DFT results

compound & space group & functional & remark & mean atomic volume [Å3/atom] & lab value \\
\hline
ordered PbSe₀.₅Te₀.₅ & Pmn2₁, no. 31 & SevenNet-l3i5 (machine-learned potential) & - & 32.9 & - \\
Sc4CSeS & Imma & MACE-MPA-0 (machine-learned potential) & - & 19.8 & - \\
LaSbO2Te & I4mm & TM & - & 19.6 & - \\
Ti3Sb & I4/mcm & DFT-r2SCAN & - & 18.2 & Ti3Sb (Pm-3n): volume = 17.76 Å³/atom (diffraction) \\
MoAgLiO₄ & I4̄, no. 82 & DFT-PBEsol & - & 15.4 & - \\
VRb₂Cl₃F & Immm, no. 71 & DFT-r2SCAN & not the ground state & 25.2 & - \\
Al₃Ga₂As₂Sb₃ & R3m, no. 160 & DFT-PBEsol & - & 26.5 & - \\
RhOsSr₂O₆ & R3̄, no. 148 & LAK & - & 12.8 & - \\